When ordered Zr0.75Ti0.25N (Cmmm) is calculated with PBEsol, the energy of formation is -1.89 eV per atom. We ran PBEsol on B1 CaS and found that its Poisson's ratio (Hill average) is 0.223, its longitudinal speed of sound in a polycrystal is 6.627 km/s, its transverse speed of sound in a polycrystal is 3.957 km/s and its elastic Debye temperature is 462.5 K. When ordered Rb0.5K0.5Br (P4/mmm) is calculated with PBE, the energy of mixing from KBr and RbBr in the Fm-3m structure is 7.417 meV/atom. We ran PBEsol on ScInAlN3 (P3m1) and found that its mean electron mass is 0.52 electron masses. We ran r2SCAN on B1 MgSe and found that its volume is 20.4 Å³ per atom. When γ′-TaCo3 (-1% uniaxial strain along [001]) is calculated with PBEsol, the computed band gap is 0.00 eV. When ordered Ta0.5Nb0.5 (Pm-3m) is calculated with r2SCAN, the volume is 18.0 Å³ per atom. When LaRh2B2C (I4/mmm) is calculated with PBEsol, the resistivity times mean free path, ρλ (along c) is 18.59 10⁻¹⁶ Ω m². We ran PBEsol on calcite-type MgCO3 (+0.5% biaxial strain in the (0001) plane) and found that its volume is 9.3 Å³ per atom. In experiments on unstrained MgCO3 (R-3c), the volume is 9.29 Å³/atom (diffraction). We ran PBEsol on CuAu-ordered Al0.5Ga0.5As (P-4m2) and found that its density is 4.483 g/cm³, its mean distance to the nearest neighbour is 2.457 Å, its lattice constant a is 4.015 Å, its lattice constant c is 5.666 Å and its mean distance from the Al site to its 4 nearest neighbours is 2.457 Å. We ran PBE on V3MoAl2N2 (P3m1) and found that its density of states within about 0.2 eV of the Fermi level is 0.710 states/eV per atom. When ZrHfN2 (P-6m2) is calculated with PBEsol, the computed band gap is 0.00 eV. We ran vdW-DF-C09 on ZnTe (F-43m) and found that its computed smallest direct gap is 1.209 eV. Experimentally, ZnTe (F-43m) has a band gap of 2.25 eV (sphalerite, at Γ). We ran PET-OMat-S (machine-learned potential) on CaAl2Si2-type BaCd2As2 (P-3m1) and found that its volume is 28.5 Å³ per atom. When Nb2AlC MAX phase (at 4 GPa) is calculated with PBEsol, the resistivity from phonons at 300 K (in the basal plane) is 10.81 μΩ cm, the resistivity from phonons at 300 K (along c) is 53.99 μΩ cm, the electron-phonon coupling constant λ is 0.330 and the electrons' mean free path at 300 K is 9.648 nm. As measured, Nb2AlC (P63/mmc) at ambient pressure has a resistivity of 29 μΩ cm (300 K) and a resistivity of 29 μΩ cm (300 K). When AlBP2 (P-4m2) (at 15 GPa) is calculated with PBEsol, the lattice constant a is 3.335 Å, the lattice constant c is 5.090 Å, the density is 2.926 g/cm³, the mean distance to the nearest neighbour is 2.036 Å, the shortest distance from B to its first shell of neighbours is 1.966 Å and the longest distance from B to its first shell of neighbours is 1.966 Å. When defect chalcopyrite HgIn2Te4 is calculated with PBEsol, the elastic Debye temperature is 151.4 K. When elpasolite Cs2AgBiCl6 (at 4 GPa) is calculated with PBEsol, the lowest optical phonon at the zone centre (negative if imaginary) is -36.54 cm⁻¹. We ran PBE on zinc-blende ZnS (F-43m) (-1.5% biaxial strain in the (001) plane) and found that its mean electron mass is 0.18 electron masses. In the lab, unstrained ZnS (cubic, F-43m) shows an electron mass of 0.34 m_e. When SnSi2 (I41/amd) is calculated with PBEsol, the density is 5.047 g/cm³, the mean distance to the nearest neighbour is 2.517 Å, the lattice constant a is 4.989 Å, the lattice constant c is 9.246 Å, the mean distance from Sn to its 6 nearest neighbours is 2.953 Å and the mean distance from Si to its 6 nearest neighbours is 2.711 Å. We ran HSEsol on zinc-blende CdSe (F-43m) and found that its computed smallest direct gap is 1.415 eV. In the lab, CdSe (F-43m) shows a band gap of 1.7 eV (zincblende, 300 K). When ordered ZnS0.5Se0.5 (P3m1) (+1.6% biaxial strain in the (0001) plane) is calculated with LDA, the computed smallest direct gap is 1.335 eV. We ran r2SCAN on rock-salt ScN and found that its energy of formation is -2.20 eV per atom. When it is measured, the formation enthalpy is -285 kJ/mol (298 K). When CdZnSSe (P3m1) is calculated with PBE, the hole mass (harmonic mean over directions) is 0.264 m_e. We ran PBEsol on elpasolite Cs2NaScF6 and found that its Poisson's ratio (Hill average) is 0.274, its longitudinal speed of sound in a polycrystal is 3.936 km/s, its transverse speed of sound in a polycrystal is 2.197 km/s and its elastic Debye temperature is 283.2 K. When Li3Cu (Pm-3m) is calculated with PBEsol, the energy of formation is 0.06 eV per atom. We ran PBE on NiSi2 (Fm-3m) (-1.5% uniaxial strain along [001]) and found that its density of states within about 0.2 eV of the Fermi level is 0.298 states/eV per atom, its mean Fermi velocity is 6.832 10⁵ m/s, its Drude plasma energy (mean over directions) is 5.657 eV, its Drude plasma energy (in the basal plane) is 5.696 eV, its Drude plasma energy (along c) is 5.578 eV and its resistivity times mean free path, ρλ (mean over directions) is 12.52 10⁻¹⁶ Ω m². When unstrained NiSi2 (Fm-3m) is measured, the plasma energy is 4.6 eV (Drude fit to optical constants). When β-Li3N (+1.5% uniaxial strain along [1-100]) is calculated with PBEsol, the mean transverse strain is -0.344 %. We ran PBEsol on hexagonal GaN (-2% biaxial strain in the (0001) plane) and found that its shear modulus (Hill average) is 107.8 GPa, its Young's modulus (Hill average) is 277.2 GPa, its elastic constant C11 is 377.8 GPa, its elastic constant C12 is 160.0 GPa and its elastic constant C13 is 108.2 GPa. Experiment gives unstrained GaN (P63mc) a shear modulus of 123 GPa (isotropic average of measured elastic constants) and a Young's modulus of 290 GPa. Experiment gives unstrained GaN (wurtzite, P63mc) a C11 of 373 GPa (300 K), a C12 of 145 GPa (single crystal, bulk) and a C13 of 106 GPa (single crystal, bulk). We ran PET-MAD-S 1.6 (machine-learned potential) on Hf2WCN2 (P3m1) and found that its shear modulus (Hill average) is 179.9 GPa, its Young's modulus (Hill average) is 442.8 GPa, its elastic constant C11 is 531.4 GPa, its elastic constant C12 is 146.2 GPa, its elastic constant C13 is 116.3 GPa and its elastic constant C33 is 647.6 GPa. When CaMg3O4 (Pm-3m) is calculated with PET-OMAD-S (machine-learned potential), the shear modulus (Hill average) is 107.3 GPa, the Young's modulus (Hill average) is 257.1 GPa, the highest zone-centre vibration of the computed cell is 568.9 cm⁻¹, the Poisson's ratio (Hill average) is 0.199, the longitudinal speed of sound in a polycrystal is 9.086 km/s and the transverse speed of sound in a polycrystal is 5.573 km/s. We ran PBEsol on Cd2SnSSe2 (I4mm) and found that its bulk modulus is 65 GPa.